Calculated properties

Q: What does PET-OMat-S (machine-learned potential) give for WAs₂ in C2/m (+3% uniaxial strain along [100])?
A: The atomic volume is 18 Å³ per atom.

Q: What does PET-MAD-S 1.6 (machine-learned potential) give for ordered In₀.₅Ga₀.₅P₀.₅Sb₀.₅ in Pmm2?
A: The atomic volume is 27 Å³ per atom.

Task: estimate the SevenNet-0 (machine-learned potential) result for TiSiO4 in C2221.
Answer: atomic volume 19 Å³ per atom

Task: estimate the DFT-PBE result for Zr₃Si₃N₈ in C2.
Answer: atomic volume 12 Å³ per atom

Q: What does DFT-PBEsol give for AgCrF3 in I4/mcm (spins ferromagnetic)?
A: The atomic volume is 13 Å³ per atom.

Task: estimate the PET-OMat-S (machine-learned potential) result for In2PAs in P3m1 (-1.5% uniaxial strain along [0001]).
Answer: atomic volume 28 Å³ per atom

Q: What does Tersoff (force field) give for CSi₉ in Cm?
A: The atomic volume is 17 Å³ per atom.

Task: estimate the PET-OMat-S (machine-learned potential) result for ordered Cd₀.₅Zn₀.₅O in R3m (+1% uniaxial strain along [0001]).
Answer: atomic volume 15 Å³ per atom

Task: estimate the MACE-MPA-0 (machine-learned potential) result for SrPbCuO₃ in Imm2 (at 5 GPa).
Answer: atomic volume 14 Å³ per atom

Experimentally, Si3N4 (P31c) has a volume of 10.49 Å³/atom (diffraction).
Q: What does DFT (LDA) give for α-Si₃N₄?
A: The atomic volume is 10 Å³ per atom.

Task: estimate the Stillinger-Weber (force field) result for ordered Zn₀.₂₅Cd₀.₇₅Te in P-43m.
Answer: atomic volume 33 Å³ per atom

Task: estimate the MACE-MPA-0 (machine-learned potential) result for AuCuSn₈ in C222 (-1% uniaxial strain along [100]).
Answer: atomic volume 25 Å³ per atom

Task: estimate the PBE+D2 result for Co2Te3 in R-3.
Answer: atomic volume 21 Å³ per atom

Measurements on unstrained WO3 (P21/c) find a volume of 13.22 Å³/atom (diffraction).
Task: estimate the DFT-PBE result for WO₃ in Pm-3m (-2.4% uniaxial strain along [111]).
Answer: atomic volume 14 Å³ per atom

Task: estimate the PET-OMAD-S (machine-learned potential) result for ordered CdS₀.₅Se₀.₂₅Te₀.₂₅ in R3m.
Answer: atomic volume 28 Å³ per atom

Q: What does rVV10 give for GeSb₂S₄ in R-3m?
A: The atomic volume is 23 Å³ per atom.

As measured, GaN (P63mc) has a volume of 11.52 Å³/atom (diffraction).
Task: estimate the WC result for NaCl-type GaN.
Answer: atomic volume 10 Å³ per atom

Task: estimate the PET-OMAD-S (machine-learned potential) result for YSc₂Al₃N₆ in P3m1.
Answer: atomic volume 10 Å³ per atom

Q: What does MACE-MPA-0+D3(BJ) (machine-learned potential) give for Ba₂SrTi₃O₉ in Amm2 (+1.2% biaxial strain in the (001) plane)?
A: The atomic volume is 13 Å³ per atom.

Task: estimate the MACE-MPA-0 (machine-learned potential) result for ordered Ba₀.₅Ca₀.₅TiO₃ in Fm-3m.
Answer: atomic volume 12 Å³ per atom

Task: estimate the PBE+D3 result for Li4PH in I41/a.
Answer: atomic volume 14 Å³ per atom

Q: What does PET-MAD-S 1.6 (machine-learned potential) give for Al5P4As in I-4 (-1.2% uniaxial strain along [001])?
A: The atomic volume is 21 Å³ per atom.

Q: What does PET-OMat-S (machine-learned potential) give for ordered Hf₀.₅Zr₀.₅Si₂ in F222?
A: The atomic volume is 17 Å³ per atom.

Experimentally, Ta3N5 (Cmcm) has a volume of 12.82 Å³/atom (diffraction).
Q: What does PET-OMat-S (machine-learned potential) give for Ta₃N₅ in Imm2?
A: The atomic volume is 12 Å³ per atom.

Q: What does vdW-DF-cx give for Ge5C in I-4m2?
A: The atomic volume is 20 Å³ per atom.

Task: estimate the DFT (r2SCAN) result for Hg₂ZnTe₃ in C2 (+1% biaxial strain in the (100) plane).
Answer: atomic volume 31 Å³ per atom

Task: estimate the revTPSS result for MgSc2C2 in P-6m2 (+0.5% biaxial strain in the (0001) plane).
Answer: atomic volume 16 Å³ per atom

Q: What does DFT-PBEsol give for BeHgZn₂Te₄ in C2 (+0.8% biaxial strain in the (001) plane)?
A: The atomic volume is 28 Å³ per atom.

Task: estimate the DFT-PBE result for In₄ISe₂S in Cm.
Answer: atomic volume 32 Å³ per atom

Measurements on PtAs2 (Pa-3) find a volume of 17.71 Å³/atom (diffraction).
Task: estimate the DFT (r2SCAN) result for PtAs2 in Pa-3.
Answer: atomic volume 18 Å³ per atom

Task: estimate the MACE-MPA-0 (machine-learned potential) result for Cr6RuIrN2 in P4/mmm (+3% biaxial strain in the (001) plane).
Answer: atomic volume 11 Å³ per atom

Q: What does DFT-PBE give for Y₃Co₁₃C₂ in P6/mmm?
A: The atomic volume is 13 Å³ per atom.